DFT results

AsP, thin film exposing the (11-20) face, about 9 Å thick by PBE -> ionization energy 4.95 eV
CaCd3C4O12 (P-1, triclinic) by MACE-MPA-0 (machine-learned potential) -> bulk modulus 79 GPa
LiAg3Be4P4 (I4mm, tetragonal) by optB88-vdW (remark: doubtful: it includes the strain energy of another functional's geometry) -> energy of formation -0.21 eV/atom
Co3Al2GeO8 (Imm2, orthorhombic) by LDA -> largest spin moment on one atom 2.301 μB
CaMgNi4O8 (I-4) by SevenNet-0 (machine-learned potential) -> bulk modulus 112 GPa
BaCd2P2 (P-3m1, trigonal), Vac_Ba^0 center, 30-atom cell by PBE -> mean outward shift of the defect site's first shell of neighbours 0.071 Å, largest shift of a host atom 0.097 Å
thortveitite-type Mn2P2O7 by WC (remark: not the ground state) -> net moment 0.91 μB/atom
CaPd2Ge2 (I4/mmm), Sn substituting for Ge, 1 in 10 by PBE -> density of states within about 0.4 eV of the Fermi level 0.482 states/eV per atom
willemite-II Si3N4 (I-43d, cubic), Vac_N^0 center, 28-atom cell, Si-rich by PET-OMat-S+D3(BJ) (machine-learned potential) -> defect formation energy 2.69 eV
ordered Hf0.5Ti0.5N (Pmmm, orthorhombic), C_N center (next to 2 Hf and 4 Ti), under +0.5% of biaxial strain in the (100) plane ({110} on the underlying cubic axes), 1 in 16 by PBEsol -> substitution energy 1.59 eV
ZrSc2N3 (Immm, orthorhombic) by PBEsol -> energy of formation -2.10 eV/atom
ZrMoN2 (P-6m2, hexagonal) by PET-OMat-S (machine-learned potential) (remark: without LO-TO splitting) -> top optical phonon 558 cm-1
In3Al2GaP3As3 (P31m) by PBE -> density 4.362 g/cm³, mean distance to the nearest neighbour 2.501 Å, lattice constant a 7.120 Å, lattice constant c 6.814 Å, mean distance from Ga to its 4 nearest neighbours 2.485 Å, mean distance from Al to its 4 nearest neighbours 2.470 Å
VMnCrAlO6 (R3, rhombohedral) by HSEsol -> net moment 0.90 μB/atom
Te2GeO6(010) slab (P21/c, monoclinic), 6.9 Å film by r2SCAN -> ionization energy 6.89 eV
MgAl3B8 (P6/mmm, hexagonal), Vac_Al^0 center (site 2 of 2), 48-atom cell, from the pure elements by SCAN (remark: doubtful: it includes the strain energy of another functional's geometry) -> defect formation energy -0.14 eV
C54 TiSi2 (Fddd), (010) surface, 4.1 Å film by LDA -> work function 4.41 eV; vs experiment: TiSi2 (Fddd): work function = 3.95 eV
YPtZn (I4mm, tetragonal) by PBEsol (remark: without LO-TO splitting) -> top optical phonon 218 cm-1
TiNbRu2(110) slab (P4/mmm, tetragonal), 6.5 Å film by PBE (remark: doubtful) -> density of states within about 0.2 eV of the Fermi level 0.806 states/eV per atom
MnCo (P-6m2, hexagonal) by PBEsol -> density of states within about 0.2 eV of the Fermi level 1.297 states/eV per atom, mean Fermi velocity 3.190 10⁵ m/s
CeNi2SiGe(100) slab (I4mm, tetragonal), 6.1 Å film by r2SCAN -> work function 3.87 eV
ordered Sn0.3Ge0.4Si0.3 (Cm, monoclinic) by LAK (remark: doubtful: it includes the strain energy of another functional's geometry) -> energy of formation 0.12 eV/atom
Heusler Ni2MnIn by PBE -> lattice constant a 6.054 Å, density 8.596 g/cm³, mean distance to the nearest neighbour 2.621 Å, shortest distance between two atoms 2.621 Å; vs experiment: a = 6.069 Å (cubic L2_1 austenite, powder, 300 K, XRD)
ordered InSe0.5S0.5 (P-6m2, hexagonal), Se_i^0 center, under +0.8% of biaxial strain in the (0001) plane, 32-atom cell, from the pure elements by PBE+D3(BJ) -> defect formation energy 1.59 eV